As measured, SnO (P4/nmm) has a volume of 17.46 Å³/atom (diffraction). According to r2SCAN, SnO (space group Fm$\bar{3}$m) has an average volume per atom of 16.2 Å3/atom.
At the PBEsol level, BeSiCO (space group Pmm2) shows an average volume per atom of 8.9 Å3/atom.
At the LDA level, Sc$_2$SeTe$_2$ (space group R$\bar{3}$m) shows an average volume per atom of 25.3 Å3/atom.
When unstrained NaMgAs (P4/nmm) is measured, the volume is 23.18 Å³/atom (diffraction). At the PBEsol level, NaMgAs (space group P4/nmm) (-1.5% uniaxial strain along [100]) shows an average volume per atom of 22.5 Å3/atom.
At the PBEsol level, NaSbTe2 (space group R-3m) (+1.2% uniaxial strain along [0001]) shows an average volume per atom of 31.1 Å3/atom.
At the PBE level, Nb$_2$AsP (space group Imm2) (-0.5% biaxial strain in the (001) plane) shows an average volume per atom of 16.7 Å3/atom.
According to GFN1-xTB (tight binding), HfZr3S2Se6 (space group Pm) (remark: doubtful: it relaxed to a cell whose proportions differ from the given one's by over 8%) has an average volume per atom of 24.0 Å3/atom.
At the MACE-MPA-0+D3(BJ) (machine-learned potential) level, In$_3$Ga$_2$AlSb$_6$ (space group Cm) shows an average volume per atom of 31.7 Å3/atom.
At the PBEsol level, Ti5C2N3 (space group R-3m) (-1% biaxial strain in the (0001) plane) shows an average volume per atom of 9.4 Å3/atom.
At the SevenNet-0 (machine-learned potential) level, cubic perovskite KNiF3 (space group Pm-3m) shows an average volume per atom of 13.5 Å3/atom.
At the SevenNet-0 (machine-learned potential) level, InSc$_2$N$_3$ (space group P$\bar{3}$m1) (-0.8% biaxial strain in the (0001) plane) shows an average volume per atom of 11.8 Å3/atom.
According to PET-OMat-S (machine-learned potential), PtNiGeSi (space group Pm) (at 10 GPa) has an average volume per atom of 13.7 Å3/atom.
At the PET-MAD-S 1.6 (machine-learned potential) level, SnGeSeTe (space group Pmm2) (+0.75% biaxial strain in the (001) plane) shows an average volume per atom of 29.1 Å3/atom.
Experimentally, unstrained ZrO2 (P21/c) has a volume of 11.72 Å³/atom (diffraction). According to rigid-ion Morse (force field), anatase-type ZrO$_2$ (+3% biaxial strain in the (001) plane) has an average volume per atom of 14.7 Å3/atom.
According to PBE+D3(BJ), Hf$_2$ZrSe$_4$Te$_2$ (space group C2/m) has an average volume per atom of 26.0 Å3/atom.
At the r2SCAN level, Y$_3$Sc$_4$GaN$_8$ (space group Pmmm) shows an average volume per atom of 12.5 Å3/atom.